DFT results

We ran HSE06 on a neutral O monovacancy (2-fold site) in Al3PO7 (R3m, No. 160) (33-atom cell) and found that its maximum atomic displacement in the host lattice is 0.266 Å.
We ran r²SCAN on Ca2Rh4NiB4 (Fmmm, No. 69) and found that its density of states within about 0.4 eV of the Fermi energy is 0.171 states/eV per atom.
When Ca-site Zn in Ca2SnO4 (Pbam, No. 55) (1 in 8) is calculated with PBEsol, the lattice parameter a is 5.714 Å, the unit-cell parameter b is 9.682 Å, the lattice parameter c is 3.229 Å, the mean dopant–neighbour distance over the 7 closest atoms is 2.349 Å and the change in average atomic volume is -1.177 %.
We ran LDA (VWN) on Pd2CoCuO4 (P2/m) and found that its computed band-gap energy is 0.00 eV.
We ran HSE06 on Ti8FeCo3In4 (P1, No. 1) and found that its computed band-gap energy is 0.00 eV.
We ran LDA on HBiSe2O6 (Cmc21) and found that its computed width of the largest electronic gap close to EF is 3.252 eV and its computed energy of the lowest unoccupied state relative to the highest occupied state is 3.252 eV.
When a neutral Li interstitial defect in Rb3KNa2Bi2 (P3m1, No. 156) (32-atom cell) is calculated with optB88-vdW, the computed energy of the lowest unoccupied state relative to the highest occupied state is 0.000 eV.
We ran PBEsol on a (010) slab of CoPTe (P21/c, No. 14) (5.8 Å film) and found that its EA is 4.78 eV.
When a (010) slab of GeSiO4 (Pc, No. 7) (14.2 Å film) is calculated with PBEsol, the surface formation energy is 1.52 J m⁻².
We ran HSE06 on Sc-site Nb (next to 4 Ga, 3 Pd and 1 Rh) in Sc4RhPdGa2 (R-3m, No. 166) (1 in 16) and found that its density of states within about 0.4 eV of the Fermi energy is 0.422 states/eV per atom.
We ran AM05 on PtAuAl4 (P4/mmm, No. 123) and found that its density of states within about 0.4 eV of the Fermi energy is 0.358 states/eV per atom.
When a (010) slab of LaAuS2 (C2/m, No. 12) (6.9 Å film) is calculated with PBEsol, the EA is 3.56 eV.
We ran r²SCAN on a neutral O monovacancy (next to 2 Cr) in Ba3ZrCr2O9 (P-3m1, No. 164) (30-atom cell) and found that its density of states within about 0.4 eV of the Fermi energy is 0.304 states/eV per atom, its spin polarization P close to the Fermi level is 100 %, its M_tot per cell is 10 μB and its maximum atom-resolved spin moment is 2.165 μB.
As measured, InSe (P-6m2) has a = 4.005, c = 16.64 Å (X-ray diffraction). We ran r²SCAN+D3(BJ) on epsilon-InSe (P-6m2, No. 187) and found that its lattice parameter a is 4.024 Å and its lattice parameter c is 16.88 Å.
We ran PBEsol on Hf2As (P4/nmm, No. 129) and found that its index of refraction at 589 nm is 3.444, its index of refraction at 193 nm is 1.779 and its extinction coefficient k at 193 nm is 2.481.
We ran r²SCAN+rVV10 on ZrCoNiZn (F-43m, No. 216) and found that its volume is 13.5 Å^3/atom.